We ran PET-OMAD-S+D3(BJ) (machine-learned potential) on 15R-SiC in R3m (+1.2% biaxial strain in the (0001) plane) and found that its average volume per atom is 10.4 A^3/atom. As measured, unstrained SiC (P3m1) has a volume of 10.34 Å³/atom (diffraction).

We ran PBE on GeC in #166 and found that its average volume per atom is 12.8 A^3/atom.

When Cd2Zn6S7Se in #8 (under biaxial strain of +1.5% in the (010) plane) is calculated with Stillinger-Weber (force field), the average volume per atom is 21.8 A^3/atom.

We ran PBEsol on CoNiSi4 in R-3m (+2% uniaxial strain along [11-20]) and found that its average volume per atom is 12.8 A^3/atom.

We ran PBE on Cu2ZnO4 in #141 and found that its average volume per atom is 11.7 A^3/atom.

When Cs2AuSbCl6 in #123 is calculated with PBEsol, the average volume per atom is 30.2 A^3/atom.

When W2CoPtP2 in #31 is calculated with PET-MAD-S 1.6 (machine-learned potential), the average volume per atom is 13.3 A^3/atom.

We ran MACE-MPA-0 (machine-learned potential) on simple cubic Sn and found that its average volume per atom is 29.2 A^3/atom. Measurements on Sn (I41/amd) find a volume of 27.05 Å³/atom (diffraction).

When LiGaS2 in #164 is calculated with PET-OMAD-S+D3(BJ) (machine-learned potential), the average volume per atom is 15.5 A^3/atom. As measured, LiGaS2 (Pna21) has a volume of 19.90 Å³/atom (diffraction).

When Li3Al2Sb2 in #12 is calculated with PBEsol, the average volume per atom is 20.7 A^3/atom.

When HfZr3O8 in P-4m2 is calculated with revPBE, the average volume per atom is 11.7 A^3/atom.

We ran LDA on RbAu in #221 and found that its average volume per atom is 29.9 A^3/atom. In the lab, it shows a volume of 34.41 Å³/atom (293 K, diffraction).

We ran PET-OMat-S (machine-learned potential) on CSi7 in #115 and found that its average volume per atom is 17.6 A^3/atom.

When Sc2GeSiO7 in #8 is calculated with LDA, the average volume per atom is 11.6 A^3/atom.

We ran SevenNet-l3i5 (machine-learned potential) on CoZn5O6 in P3m1 (+2% biaxial strain in the (0001) plane) and found that its average volume per atom is 12.6 A^3/atom.

We ran GFN1-xTB (tight binding) on zinc-blende BeSe in F-43m (-1.2% uniaxial strain along [111]) and found that its average volume per atom is 16.9 A^3/atom.

When LaAg in #221 is calculated with PET-OMAD-S (machine-learned potential), the average volume per atom is 26.7 A^3/atom. Experimentally, LaAg (Pm-3m) has a volume of 26.58 Å³/atom (diffraction).

When LaYCu2O4 in #12 is calculated with PBE, the average volume per atom is 17.0 A^3/atom.

When ordered Mo0.25W0.75S2 in #44 (under biaxial strain of +0.8% in the (001) plane) is calculated with GFN1-xTB (tight binding), the average volume per atom is 17.4 A^3/atom.

We ran Stillinger-Weber (force field) on CdZnSeTe in #25 (under biaxial strain of -1.6% in the (100) plane) and found that its average volume per atom is 27.5 A^3/atom.

When Y2PtZn in #123 is calculated with PBEsol, the average volume per atom is 21.2 A^3/atom.

We ran MACE-MPA-0 (machine-learned potential) on ordered GeSe0.5S0.5 in #26 and found that its average volume per atom is 23.9 A^3/atom.

When Ce3Ga in #221 (under 0.5 GPa) is calculated with MACE-MPA-0 (machine-learned potential), the average volume per atom is 25.1 A^3/atom.

We ran PBEsol on As3Se2S in P-3m1 (at 20 GPa) and found that its average volume per atom is 16.3 A^3/atom.